Computed values

Q: What does HSE06 hybrid DFT give for LaThN2I (I4mm)?
A: The calculated smallest direct gap is 2.81 eV.

Q: What does r2SCAN meta-GGA give for rhombohedral ThCuPO (R-3m)?
A: The calculated smallest direct gap is 0.88 eV.

Q: What does r2SCAN meta-GGA give for CuScS2 (P21/m)?
A: The calculated smallest direct gap is 1.13 eV.
Experimentally, CuScS2 (P3m1) has a smallest direct gap of 2.3 eV (optical absorption).

Task: estimate the HSE06 hybrid DFT result for monoclinic Cr₂S₃ (chromium sulfide) (C2/m).
Answer: calculated smallest direct gap 1.06 eV
In experiments on Cr2S3 (R-3), the band gap is 0.98 eV (powder, UV-Vis absorption).

Task: estimate the HSE06 hybrid DFT result for tetragonal Ag₂HgSiTe₄ (P-42m).
Answer: calculated smallest direct gap 0.77 eV

Q: What does HSE06 hybrid DFT give for rhombohedral NaLaTi₂O₆ (sodium lanthanum titanium oxide) (R32)?
A: The calculated smallest direct gap is 3.71 eV.

Q: What does HSE06 hybrid DFT give for alpha-P4S4 (C2/c)?
A: The calculated smallest direct gap is 2.95 eV.

Q: What does HSE06 hybrid DFT give for rhombohedral CaTiO₃ (calcium titanium oxide) (R-3)?
A: The calculated smallest direct gap is 5.48 eV and the mass density is 3.74 g/cc.
Experiment gives CaTiO3 (Pnma) a density of 4 g/cm³. Experiment gives CaTiO3 (orthorhombic perovskite, Pnma) a smallest direct gap of 3.5 eV (Gamma-Gamma, approximate).

Task: estimate the HSE06 hybrid DFT result for orthorhombic PbTiO₃ (lead titanium oxide) (Amm2).
Answer: calculated smallest direct gap 3.55 eV

Q: What does HSE06 hybrid DFT give for cubic Cs₂LiYF₆ (cesium lithium yttrium fluoride) (Fm-3m)?
A: The calculated smallest direct gap is 9.52 eV, the mass density is 4.52 g/cc and the signed distance to the hull of all other phases (positive above) is 46 meV per atom.

Q: What does HSE06 hybrid DFT give for Rb2MgSnCl6 (P21)?
A: The calculated smallest direct gap is 3.22 eV and the calculated E_g (with SOC) is 3.03 eV.

Q: What does HSE06 hybrid DFT give for trigonal Ac₂O₃ (actinium oxide) (P-3m1)?
A: The calculated smallest direct gap is 5.24 eV, the mass density is 9.16 g/cc and the signed distance to the hull of all other phases (positive above) is 9 meV per atom.
Experimentally, it has a density of 9.19 g/cm³ (hexagonal, 293 K).